| Formula | Symmetry | System | measured | Functional | Remark | Result |
|---|---|---|---|---|---|---|
| chalcopyrite silver aluminum diselenide | - | ε_biax = -3% in the (110) plane | unstrained AgAlSe2 (I-42d): band gap = 2.55 eV | HSE06@PBE | - | computed bandgap 2.2 eV |
| Bi3Tl2Pt4Br3 | - | two-dimensional (2D) nanosheet, lattice fixed to that of Pt4Tl2Bi3I3 | - | DFT-r2SCAN | doubtful | ionization potential (IP) 5.2 eV |
| Ga3PAs2 | Cm, #8 | - | - | SevenNet-0 (machine-learned potential) | - | energy difference ΔE with respect to the Imm2 ordered configuration 1.387 meV per atom |
| anatase hafnium dioxide | - | (001) biaxial strain, ε_∥ = +1%, ε_⊥ = 0 | - | MACE-MPA-0+D3(BJ) (machine-learned potential) | - | lowest zone-centre optic mode frequency (negative when imaginary) 96.69 1/cm |
| BaSrO2 | R-3m | - | - | PBE+D3(BJ) | doubtful: the cell is unstable against strain in DFT | elastic constant C11 58.45 GPa; elastic constant C12 20.93 GPa; elastic constant C13 23.32 GPa; elastic constant C33 144.3 GPa; elastic constant C44 -43.14 GPa |
| Pb5SnSi2 | P3m1, #156 | - | - | PET-OMat-S (machine-learned potential) | without LO-TO splitting | highest optical phonon frequency at Γ 405 1/cm |
| zirconium(IV) silicate | Cmmm, #65 | pressure: 3 GPa | ZrSiO4 (I41/amd) at ambient pressure: volume = 10.97 Å³/atom (diffraction) | DFT-PBE | - | V/N 10 Å^3/atom |
| PtZrS2Se2 | - | two-dimensional (2D) nanosheet | - | HSE06@PBE | - | computed bandgap 1.2 eV |
| Sc2OSeTe | Cm, #8 | - | - | DFT-PBE | doubtful: it includes the strain energy of another functional's geometry | formation energy -2.0 eV atom⁻¹ |
| Hf4TiGeSi2O16 | P-4m2 | - | - | PET-OMat-S (machine-learned potential) | - | compression modulus 208 GPa |
| Ru2MoTiSi2 | Pmc21, #26 | - | - | SevenNet-0 (machine-learned potential) | - | formation energy -0.7 eV atom⁻¹ |
| HgSrPBr | Pmm2, #25 | uniaxial [010] strain of -1% | - | PBE+D3(BJ) | - | a 4.545 Å; unit cell dimension b 5.858 Å; cell length c 4.347 Å; mass per unit volume 5.726 g/cm3; ⟨d_NN⟩ 2.759 Å; min. Br–1NN distance 3.089 Å |